## SnGeSi (space group P3m1), P substituting for Si (site 2 of 4), 1 in 12
LDA results
remark: doubtful
net spin magnetisation per cell: 0.015 Bohr magnetons
maximum local spin moment: 0.001 Bohr magnetons

## ScGdSi2 (space group Amm2, no. 38), (010) facet, d_slab = 8.3 Å
PBE results
E_vac − EF: 3.59 eV

## AlB2-type ZrB2
r2SCAN results
cell length a: 3.168 Å
length of lattice vector c: 3.553 Å
observed: a = 3.169, c = 3.53 Å

## Li3PS4 (space group I-42m), neutral P-on-S antisite, 32-atom cell
r2SCAN results
net spin magnetisation per cell: 1 Bohr magnetons
maximum local spin moment: 0.279 Bohr magnetons

## IrRu (space group P-6m2, no. 187), (11-20) facet, d_slab = 6.8 Å
PBE results
electronic DOS in a window of about ±0.2 eV centered on the Fermi energy: 1.439 states/eV per atom

## half-Heusler LiInSn (space group F-43m), Pb substituting for In, 1 in 8
PBEsol results
electronic DOS in a window of about ±0.4 eV centered on the Fermi energy: 0.212 states/eV per atom

## Bi4Sb2Se6Te3, two-dimensional crystal
PBE results
electron affinity χ: 4.82 eV

## Al3Th (space group P6_3/mmc, no. 194)
MACE-MPA-0 (machine-learned potential) results
elastic stiffness constant C44: 61.92 GPa
Poisson's ratio from the Hill-averaged bulk and shear moduli: 0.312
longitudinal acoustic velocity (polycrystalline average): 5.004 km s⁻¹
vt (polycrystal): 2.618 km s⁻¹
Debye temperature (elastic): 315.9 K

## Zn3Ti2Ge3 (space group C2/m), Ga substituting for Zn (next to 6 Ge, 4 Ti and 2 Zn), 1 in 9
MACE-MPA-0 (machine-learned potential) results
ΔE_sub: -0.28 eV

## TiGeSi (space group C2/c, no. 15), (010) facet, d_slab = 8.4 Å
PBE results
computed bandgap energy: 0.00 eV

## HgZnNa2H6 (space group Fm-3m, no. 225)
r2SCAN results
average volume per atom: 11.0 Å^3/atom

## Pd2NiCo3Fe3 (space group P31m, no. 157)
PBEsol results
formation energy per atom: 0.09 eV atom⁻¹

## Pt4SeS7, neutral S vacancy (site 3 of 3) in a sheet, 36-atom host supercell
PBEsol results
remark: doubtful
electron affinity χ: 5.22 eV

## GaAs, (110) facet, d_slab = 12.1 Å
r2SCAN results
surface energy σ: 0.72 J m⁻²
observed: surface energy 0.87 J/m² ((110) face, fracture energy, fracture experiments)

## rhombohedral WS2, two-dimensional crystal, 3-layer
PBE+D3(BJ) results
remark: doubtful
VBM depth below vacuum: 5.17 eV
observed: WS2 (R3m): ionisation energy 5.74 eV (film, 1 layer)

## SiGe (space group P-6m2, no. 187)
r2SCAN results
formation energy per atom: 0.03 eV atom⁻¹